Computed values

When Rb₂LiAlF₆ (P6₃mc, No. 186) is calculated with r²SCAN+rVV10, the magnetic moment per atom is 0.00 Bohr magnetons per atom.
We ran PBE0 on ordered Sr₀.₅Ca₀.₅HfO₃ (R3, No. 146) and found that its E_f is -3.44 eV atom⁻¹.
We ran r²SCAN linear response, mean field on K₂OsTaO₆ (P4/mmm, No. 123) (transition: Néel) and found that its mean-field T_N from linear-response exchange constants is 1093 K.
When Ho₂CoPa₄O₁₄ (C2/m, No. 12) is calculated with r²SCAN+U, the incompressibility is 211 GPa.
We ran r²SCAN+U on LiCo2F5 (I41/amd) and found that its magnetic moment per atom is 0.00 Bohr magnetons per atom.
When Lu₂TaC₂ (R-3m, No. 166) is calculated with r²SCAN+rVV10, the E_f is -0.66 eV atom⁻¹.
When LuHfTaO₆ (C2/c, No. 15) is calculated with HSE06, the average volume per atom is 11.7 Å^3/atom.
We ran HSE06 on TlScZrS6 (C2/m) and found that its calculated direct gap E_g^dir is 1.90 eV.
We ran r2SCAN on W₅Si₂B (I4/mcm, No. 140) and found that its magnetic moment per atom is 0.00 Bohr magnetons per atom.
When FeCoPt (I4mm, No. 107) is calculated with PBE, the maximum on-site magnetic moment is 2.85 μ_B, the saturation magnetic polarisation J_s is 1.46 T, the abs(P(E_F)) is 57 % and the E(lowest non-FM order) − E(FM) is 17 meV per magnetic atom.
When LiSrCu₂F₇ (P1, No. 1) is calculated with r2SCAN, the average volume per atom is 12.6 Å^3/atom.
Experiment gives Si (phase not stated) a density of 2.33 g/cm³ (p+ diffused layer). When hexagonal diamond Si (P6₃/mmc, No. 194) is calculated with LAK, the theoretical density is 2.29 g/cm3 and the energy relative to the most stable decomposition products is 17 meV per atom.
We ran PBE on BaZn(CO₃)₂ (R-3c, No. 167) and found that its average volume per atom is 12.9 Å^3/atom.
When YbPdGa₂ (Cmcm, No. 63) is calculated with r2SCAN, the magnetic moment per atom is 0.00 Bohr magnetons per atom.
When KFeO₂ (Immm, No. 71) is calculated with r²SCAN+U, the magnetic moment per atom is 0.00 Bohr magnetons per atom.
In the lab, CsCu2Br3 (Cmcm) shows an optical gap of 3.89 eV (powder, photoluminescence excitation peak at room temperature). When CsCu₂Br₃ (Cmcm, No. 63) is calculated with HSE06, the calculated direct gap E_g^dir is 3.10 eV.
When Eu₃BN₂Cl₃ (C2, No. 5) is calculated with r2SCAN, the magnetic moment per atom is 2.33 Bohr magnetons per atom.
When RbAlCl4 (Pnma) is calculated with r²SCAN+rVV10, the E_f is -2.10 eV atom⁻¹.
When K₃TaSe₄ (I-43m, No. 217) is calculated with HSE06, the calculated direct gap E_g^dir is 2.84 eV.
When Ca3Mg2N3I (R3m) is calculated with PBE, the theoretical density is 3.51 g/cm3, the energy relative to the most stable decomposition products is 63 meV per atom and the E_coh per atom is 3.77 eV atom⁻¹.
When MgNb₂O₄ (Pnnm, No. 58) is calculated with PBE, the calculated E_g is 1.34 eV.
When LuRe2 (Fd-3m) is calculated with r2SCAN, the G is 65.9 GPa and the Young's modulus (Y) is 180 GPa.
When PbSnS3 (Pnma) is measured, the band gap is 1.05 eV (orthorhombic). We ran r2SCAN on PbSnS₃ (Pnma, No. 62) and found that its calculated E_g is 1.34 eV.
We ran r2SCAN on K3OCl (Cmcm) and found that its theoretical density is 2.13 g/cm3 and its E_coh per atom is 2.91 eV atom⁻¹.